{"formula": "Ag1 Al2 Cu1", "sg": "Cm", "xc": "EAM (force field)", "remark": "doubtful: it relaxed to a cell whose proportions differ from the given one's by over 8%; without LO-TO splitting", "highest phonon wavenumber at q = 0 (without LO–TO splitting) [1/cm]": 290}
{"formula": "Cl1 Cr2 P1", "sg": "P4mm", "xc": "rev-vdW-DF2", "formation enthalpy [eV atom⁻¹]": -0.09}
{"formula": "spinel Lu2CdS4", "case": "-0.8% isotropic strain within the (001) plane", "xc": "PBE", "strain energy Es [meV atom⁻¹]": 0.834, "average in-plane stress (σxx + σyy)/2 (tensile > 0) [GPa]": -0.615}
{"formula": "Bi3 P1 Zr5", "sg": "P63/mcm", "case": "lattice fixed to that of Zr5Bi3As", "xc": "PBE", "density of electronic states g(E) within roughly 0.4 eV on either side of the Fermi level [states/eV per atom]": 0.622}
{"formula": "isoferroplatinum (Pt3Fe)", "xc": "SCAN", "remark": "not the ground state", "magnetization M [μB/atom]": 1.17, "lab value": "Fe0.25Pt0.75 (alloy, Fm-3m): saturation moment per atom 0.94 μB (4.2 K, magnetization)"}
{"formula": "Cl8 Sc1 Ta1", "sg": "P2", "case": "+1% isotropic strain within the (001) plane", "xc": "PBE+D3(BJ)", "strain energy Es [meV atom⁻¹]": 0.564, "average in-plane stress (σxx + σyy)/2 (tensile > 0) [GPa]": 0.327}
{"formula": "Ag1 Cr1 F3", "sg": "I4/mcm", "case": "NM calculation", "xc": "LDA", "volume per atom [Å³/atom]": 11.4}
{"formula": "ordered W0.5Mo0.5N", "sg": "P-3m1", "case": "+0.5% axial strain in the [0001] direction", "xc": "r²SCAN", "density of electronic states g(E) within roughly 0.2 eV on either side of the Fermi level [states/eV per atom]": 0.435, "average vF [10⁵ m/s]": 7.501}
{"formula": "In4BrClI2", "sg": "Cm", "case": "at 1 GPa", "xc": "PBEsol", "volume per atom [Å³/atom]": 30.7}
{"formula": "Mg2HfSnO6", "sg": "I4/m", "xc": "PBEsol", "volume per atom [Å³/atom]": 12.0}
{"formula": "Hf1 O8 Sn3", "sg": "Fmm2", "case": "at 3 gigapascals", "xc": "HSE06@PBE", "computed Eg [eV]": 4.60}
{"formula": "Ag2CuSn", "sg": "Pmn21", "case": "at 8 GPa", "xc": "PBEsol", "longest Cu–neighbour distance in the first coordination sphere [Å]": 2.865, "volume change [%]": -6.044}
{"formula": "Al1 In1 S3", "sg": "R32", "xc": "PBE", "computed Eg [eV]": 1.29}
{"formula": "Co1 Fe2 Ni1", "sg": "P4/mmm", "case": "+0.5% axial strain in the [001] direction", "xc": "LDA", "lattice parameter along the a axis [Å]": 2.843, "cell length c [Å]": 5.238, "crystal density [g cm⁻³]": 8.997, "average nearest-neighbor distance [Å]": 2.398, "shortest bond length from Fe to its first coordination sphere [Å]": 2.397, "longest Fe–neighbour distance in the first coordination sphere [Å]": 2.843}
{"formula": "Mo1 O9 W2", "sg": "Cmmm", "case": "+0.8% isotropic strain within the (100) plane", "xc": "PBE", "volume per atom [Å³/atom]": 15.6}
{"formula": "4H-Si", "xc": "PET-OMAD-S (machine-learned potential)", "Hill-averaged shear modulus GH [GPa]": 49.64, "Young's modulus (Voigt–Reuss–Hill average) [GPa]": 125.2, "second-order elastic constant C11 [GPa]": 157.2, "second-order elastic constant C12 [GPa]": 58.28, "second-order elastic constant C13 [GPa]": 43.82, "second-order elastic constant C33 [GPa]": 179.3, "lab value": "Si (Fd-3m): shear modulus 66.2 GPa, Young's modulus 170 GPa"}